First-principles data

compound & symmetry & system & theory & remark & result & measured \\
\hline
hexagonal Gd$_{2}$O$_{3}$ & - & - & rigid-ion Morse (force field) & - & V/N 14.9 A^3/atom & Gd2O3 (Ia-3): volume 15.80 Å³/atom (293 K, diffraction) \\
(110)-oriented Ru2 Ta1 Ti1 surface & P4/mmm, No. 123 & 6.5 Å thick layer & DFT (PBE) & doubtful: it includes the strain energy of another functional's geometry & surface energy σ 2.27 J/m² & - \\
Al5GaP2As4 & Cm & - & DFT (PBEsol) & - & average bond length from Ga to its 4 closest atoms 2.419 Å; average bond length from Al to its 4 closest atoms 2.430 Å & - \\
(11$\bar{2}$0)-oriented Cd1 O2 Zn1 surface & P3m1, No. 156 & 6.8 Å thick layer & DFT (PBEsol) & - & electron affinity χ 4.98 eV & - \\
orthorhombic MgSiN2 & Pna21 & (010) surface, 13.0 Å film & DFT (PBE) & - & surface energy σ 1.93 J/m² & - \\
Cd1 In1 O4 Sc1 & R3m, No. 160 & Pb$_{\mathrm{In}}$, substituted fraction x = 1/4 & DFT-LDA & - & length of lattice vector a 3.440 Å; c 27.57 Å; average nearest-neighbor distance at the 6-coordinate dopant site 2.317 Å; volume change per atom 1.950 % & - \\
Cs2AgInCl6 double perovskite & Fm-3m & - & DFT (PBE) & - & formation energy -1.41 eV/atom & - \\
C54 TiSi2 & Fddd & - & AM05 & - & mean density of states in a window of roughly ±0.2 eV centred on E$_{F}$ 0.359 states/eV per atom & - \\
CsCaBr3 & P63/mmc & - & hybrid DFT (HSE06) & - & calculated widest band gap in the vicinity of the Fermi level 5.352 eV; calculated gap between the highest occupied and lowest unoccupied levels 5.352 eV & - \\
SnPtS2Se2 & C2/m & sheet, 2 layers & r2SCAN+rVV10+SOC & doubtful & effective mass of electrons 0.53 mₑ & - \\
(001)-oriented B11 TiCu surface & - & 5.8 Å thick layer & PET-OMat-S (machine-learned potential) & - & surface energy σ 2.42 J/m² & - \\
beta-Si$_{3}$N$_{4}$ & P6$_{3}$/m, No. 176 & - & hybrid DFT (HSE06) & - & calculated min. direct gap 6.004 eV & Si3N4 (c (cubic), Fd-3m): band gap 4.8 eV \\
TiO$_{2}$ (anatase) & - & - & MACE-MPA-0 (machine-learned potential) & - & Voigt–Reuss–Hill shear modulus 55.69 GPa; VRH Young's modulus 151.1 GPa; elastic tensor component C$_{11}$ 287.4 GPa; elastic tensor component C$_{12}$ 160.2 GPa; elastic tensor component C$_{13}$ 137.1 GPa; elastic tensor component C$_{33}$ 190.8 GPa & TiO2 (phase not stated): shear modulus 110 GPa (typical, dense ceramic), Young's modulus 280 GPa (typical, dense ceramic) \\
In1 N2 P1 & P3m1, No. 156 & nanosheet, 4L & PBE+D3(BJ) & doubtful & work function Φ 4.13 eV & - \\
(11$\bar{2}$0)-oriented Al1 Ga1 N1 P1 surface & R3m, No. 160 & 7.0 Å thick layer & DFT (r2SCAN) & - & electron affinity χ 4.05 eV & - \\
Ge5 N8 Sn1 & Pm, No. 6 & neutral V$_{\mathrm{Ge}}$ (site 1 of 5), 28-atom host supercell & DFT (PBEsol) & - & total magnetization of the cell 4 Bohr magnetons & - \\
S2 Se2 Sn1 Ti1 & Cm, No. 8 & nanosheet, layer number N = 1 & DFT-LDA & doubtful & work function Φ 5.98 eV & - \\
Al2 N1 P1 & R3m, No. 160 & Ga$_{\mathrm{Al}}$ (4-fold site), substituted fraction x = 1/26 & DFT (PBE) & - & ΔE$_{sub}$ 0.78 eV & - \\
C3 Hf1 Ta2 & C2/m, No. 12 & Nb$_{\mathrm{Ta}}$, substituted fraction x = 1/10 & DFT (r2SCAN) & - & ΔE$_{sub}$ 0.11 eV & - \\
(010)-oriented Co1 Ge1 Ni1 Si1 surface & Pmc2$_{1}$, No. 26 & 5.8 Å thick layer & DFT-LDA & doubtful: it includes the strain energy of another functional's geometry & surface energy σ 2.52 J/m² & - \\
Co1 Cu1 Sn2 & P$\bar{3}$m1, No. 164 & - & MACE-MPA-0 (machine-learned potential) & - & V/N 18.0 A^3/atom & - \\
(100)-oriented Bi1 Cu1 O1 Se1 surface & P4/nmm, No. 129 & 3.9 Å thick layer & DFT-LDA & doubtful: it includes the strain energy of another functional's geometry & surface energy σ 0.54 J/m² & - \\
Li2IrReO6 & R3 & neutral O interstitial, 40-atom cell, from the pure elements & DFT (PBEsol) & - & defect formation enthalpy ΔH$_{f}$ 1.61 eV & - \\
(001)-oriented Ni1 Ru1 Si2 surface & P2$_{1}$, No. 4 & 9.1 Å thick layer & DFT (PBE) & doubtful: it includes the strain energy of another functional's geometry & surface energy σ 1.77 J/m² & - \\
Co2 Si3 W1 Zr3 & Amm2, No. 38 & - & MACE-MPA-0 (machine-learned potential) & - & Voigt–Reuss–Hill shear modulus 86.76 GPa; VRH Young's modulus 226.0 GPa; maximum phonon frequency at Γ (simulation cell) 383.5 cm⁻¹ & - \\
Hf1 O8 Si2 Zr1 & I$\bar{4}$, No. 82 & neutral V$_{\mathrm{Zr}}$, 60-atom supercell, referenced to the pure elements & PW91 & doubtful: it includes the strain energy of another functional's geometry & defect formation enthalpy ΔH$_{f}$ 16.33 eV & - \\
Mo1 Re1 S3 Se1 & Pm, No. 6 & - & DFT-LDA & - & mean density of states in a window of roughly ±0.2 eV centred on E$_{F}$ 0.521 states/eV per atom & - \\
fluorite-type SrCl$_{2}$ & Fm$\bar{3}$m, No. 225 & Se$_{\mathrm{Cl}}$, 12.5% Se doping & DFT (r2SCAN) & - & total magnetization of the cell 1 Bohr magnetons; maximum site-projected spin moment 0.467 Bohr magnetons & - \\
As6 Ga5 In1 & P3m1, No. 156 & - & revPBE+D3(BJ) & - & calculated gap between the highest occupied and lowest unoccupied levels 0.051 eV & - \\
rhombohedral Sb & - & - & vdW-DF-cx & doubtful & mean density of states in a window of roughly ±0.4 eV centred on E$_{F}$ 0.169 states/eV per atom & - \\
(110)-oriented O5 Ta2 surface & Cmmm, No. 65 & 11.1 Å thick layer & optB88-vdW & - & electron affinity χ 4.30 eV & O5 Ta2 (phase not stated): electron affinity 3.3 eV \\
Cd3SSeTe & Imm2 & - & MACE-MPA-0 (machine-learned potential) & - & wavenumber of the lowest-lying optical phonon at the Brillouin zone centre (negative if imaginary) 35.04 cm⁻¹ & - \\